First-principles data

| Formula | Symmetry | Case | Method | Result | experiment |
|---|---|---|---|---|---|
| C6H7N3OS | P21/c, No. 14 | at 1 GPa | r²SCAN+D3(BJ)-ATM | V/N 9.7 A^3/atom | C6H7N3OS (P21/c) at ambient pressure: volume 9.96 Å³/atom (294 K, diffraction) |
| PtRhNi | P3m1, No. 156 | - | r²SCAN+rVV10 | calculated bandgap 0.00 eV | - |
| Ge8SiC7 | P3m1 | at 0.5 GPa | DFT (LDA) | electronic DOS in a window of about ±0.4 eV centered on the Fermi energy 0.235 states/eV per atom | - |
| C16H12Te2 | P21 | - | DFT (LDA) | calculated lowest direct bandgap 1.989 eV | - |